Calculated properties

| formula | symmetry | case | lab value | functional | remark | result |
|---|---|---|---|---|---|---|
| GeSc2Te4 | - | two-dimensional crystal | - | hybrid DFT (HSE06) | - | electron affinity 4.16 eV |
| B2 VMn | - | +1.8% shear strain between [001] and [110] | - | DFT (PBE) | - | mean Fermi velocity 4.937 10⁵ m/s; energy relative to the unstrained cell 1.231 meV/atom; shear stress 1.777 GPa |
| hcp Cu | - | -0.8% biaxial strain in the (0001) plane | - | MEAM (force field) | - | lowest optical phonon at the zone centre (negative if imaginary) 107.1 cm⁻¹ |
| ZrTa5C6 | P-3m1 | - | - | DFT (PBE) | - | volume 11.5 Å³/atom |
| CdZnGa4O8 | F-43m | at 10 GPa | - | DFT (PBEsol) | - | volume 10.4 Å³/atom |
| In3GaSe2S2 | P3m1 | -3% biaxial strain in the (0001) plane, other dimensions held | - | PET-OMat-S+D3(BJ) (machine-learned potential) | without LO-TO splitting | top optical phonon 310 cm-1 |
| SiGe | Imm2 | - | - | DFT (PBE) | - | energy of formation 0.02 eV/atom |
| BiSb3S6 | - | two-dimensional crystal, on the lattice of BiSb3Se6 | - | HSE06@PBE | - | calculated smallest direct gap 1.625 eV |
| HfTiO4 | P-4m2 | - | HfTiO4 (orthorhombic, Pbcn): optical gap 3.42 eV (nanostructure, nanocrystalline sputtered film, allowed indirect transition, optical transmission) | MS2 | - | calculated band gap 2.85 eV |
| DyNbS4 | I-4m2 | - | - | revTPSS | - | density of states within about 0.2 eV of the Fermi level 0.899 states/eV per atom; spin polarisation near the Fermi level -91.21 %; largest spin moment on one atom 4.625 μB |
| MgCdGa4O8 | F-43m | - | - | rSCAN | doubtful | hole mass (harmonic mean over directions) 1.079 m_e |
| BaTiO3 | C222_1 | +1.5% uniaxial strain along [001], other dimensions held | - | DFT (PBE) | - | hole mass (harmonic mean over directions) 1.806 m_e; energy relative to the unstrained cell 2.029 meV/atom; uniaxial stress, positive in tension 3.411 GPa |
| CsF | F-43m | - | CsF (Fm-3m): Poisson's ratio 0.318 (Voigt-Reuss-Hill average of Haussühl's measured elastic constants); CsF (NaCl structure, Fm-3m): shear modulus 9.61 GPa (polycrystal, 298 K, Voigt-Reuss-Hill average of single-crystal constants, from single-crystal elastic constants), Young's modulus 25.41 GPa (polycrystal, 298 K, Voigt-Reuss-Hill average of single-crystal constants, from single-crystal elastic constants) | DFT (LDA) | - | shear modulus (Hill average) 1.50 GPa; Young's modulus (Hill average) 4.40 GPa; energy relative to the rocksalt structure 109.0 meV/atom; Poisson's ratio (Hill average) 0.466; longitudinal speed of sound in a polycrystal 2.459 km/s |
| C14 Laves phase TiFe2 | - | -4.5% biaxial strain in the (0001) plane, other dimensions held | TiFe2 (P63/mmc): ordered moment 1.4 μB (for Fe, the largest, on the 6h site, at 4 K) | DFT (PBEsol) | - | density of states within about 0.4 eV of the Fermi level 1.184 states/eV per atom; spin polarisation near the Fermi level -2.40 %; largest spin moment on one atom 0.626 μB; energy relative to the unstrained cell 94.49 meV/atom; mean in-plane stress, positive in tension -30.46 GPa |
| Si5C4Ge | Imm2 | - | - | PET-OMat-S (machine-learned potential) | - | shear modulus (Hill average) 126.3 GPa; Young's modulus (Hill average) 301.4 GPa; Poisson's ratio (Hill average) 0.193; Vickers hardness (empirical estimate) 19.08 GPa; longitudinal speed of sound in a polycrystal 9.617 km/s; transverse speed of sound in a polycrystal 5.934 km/s |
| FeCoPtNi | Pmmm | -0.8% biaxial strain in the (010) plane | - | DFT (PBEsol) | - | volume 11.8 Å³/atom |